Computed values

GW (G0W0@HSE06) predicts that gold gallium telluride (AuGaTe$_{2}$) (I$\bar{4}$2d) (start: HSE06) has a computed energy band gap of 0.37 eV.
GW (G0W0@HSE06) predicts that RbBrO3 (R3m) (start: HSE06) has a computed energy band gap of 7.41 eV.
G0W0 with spin-orbit coupling predicts that TlIO3 (R3m) has a computed energy band gap of 4.15 eV.
GGA-PBE gives Na$_{4}$VO$_{4}$Cl (P$\bar{1}$) a computed energy band gap of 3.68 eV.
r2SCAN meta-GGA gives Li3PS4 (P63mc) a computed energy band gap of 2.59 eV.
HSE06 hybrid DFT gives ordered Cs$_{0.875}$Na$_{0.125}$Si (Pa$\bar{3}$) a computed energy band gap of 2.15 eV.
HSE06 hybrid DFT predicts that nickel palladium sulfide (Ni$_{2}$PdS$_{6}$) (P2$_{1}$/c) has a computed energy band gap of 1.44 eV.
As measured, AgAlO2 (R-3m) has a band gap of 3.2 eV (3-layer polytype, powder, diffuse reflectance). GW (G0W0@r2SCAN) gives delafossite AgAlO$_{2}$ (R$\bar{3}$m) (start: r²SCAN) a computed energy band gap of 2.99 eV.